Computed values

## cubic SnTe
r2SCAN+rVV10 results
cell volume per atom: 31.9 Å3/atom
lab value: volume 31.55 Å³/atom (diffraction)

## HT-TbTiGe
r2SCAN meta-GGA results
cell volume per atom: 21.2 Å3/atom
lab value: TbTiGe (P4/nmm): volume 21.07 Å³/atom (diffraction)

## As1 Ru1 Ti1 in Ima2
r2SCAN meta-GGA results
cell volume per atom: 14.8 Å3/atom

## Hf2 Mn1 Si2 in P4/mbm
r2SCAN meta-GGA results
cell volume per atom: 16.3 Å3/atom